Calculated properties

cubic sodium tetrathioantimonate by PBEsol+D3(BJ) -> mh* (harmonic average over directions) 0.951 m_e
orthorhombic HfSnO4 (space group Pmma), -1.5% isotropic strain within the (100) plane by r2SCAN+D3(BJ)-ATM -> mh* (harmonic average over directions) 3.918 m_e, energy difference ΔE with respect to the unstrained lattice 6.629 meV atom⁻¹, average in-plane stress (tensile positive) -3.567 GPa
HfSnSSe3, 2D sheet, strained -1.5% along both in-plane axes by DFT (PBEsol) -> energy difference ΔE with respect to the unstrained lattice 4.925 meV atom⁻¹, avg. in-plane σ2D (tension > 0) -1.303 N/m
trigonal ordered In0.75Al0.25P0.75As0.25 (space group P3m1), [0001] axis strained uniaxially by +0.75% by DFT (r2SCAN) -> lattice parameter a 4.115 angstrom, c-axis lattice parameter 13.69 angstrom, D_calc 4.460 g/cc, average nearest-neighbor distance 2.501 angstrom, minimum distance from In to its nearest neighbors 2.543 angstrom, largest In–ligand distance in the first coordination shell 2.642 angstrom
monoclinic PtNiGeSi (space group Pm) by RPBE -> DOS within ~0.2 eV of EF 0.266 states/eV per atom
brannerite-type ZnV2O6 (space group C2/m) by DFT (r2SCAN) -> cell volume per atom 11 Å^3/atom; vs expt.: ZnV2O6 (C2): volume = 11.07 Å³/atom (diffraction)
trigonal InBAs2 (space group P3m1) by DFT (PBEsol) -> DOS within ~0.2 eV of EF 0.184 states/eV per atom, Fermi velocity averaged over the Fermi surface 4.240 10⁵ m/s
rhombohedral B4NPAs2 (space group R3m) by DFT (PBEsol) -> lattice parameter a 3.169 angstrom, c-axis lattice parameter 30.89 angstrom, D_calc 4.415 g/cc, average nearest-neighbor distance 1.855 angstrom
FeRu (space group P4/mmm), +0.5% uniaxial strain along [100] by SevenNet-l3i5 (machine-learned potential) (remark: without LO-TO splitting) -> top zone-centre optical mode 300 cm⁻¹
orthorhombic ordered WGe0.5Si0.5O4 (space group Cmmm) by DFT (PBEsol) -> DOS within ~0.4 eV of EF 0.129 states/eV per atom
rhombohedral Sn3Ge4Se4Te3 (space group R3m) by SevenNet-0 (machine-learned potential) -> cell volume per atom 28 Å^3/atom
titanium(IV) sulfide (TiS2), 2D sheet by HSE03 -> conduction band minimum below the vacuum level 5.6 eV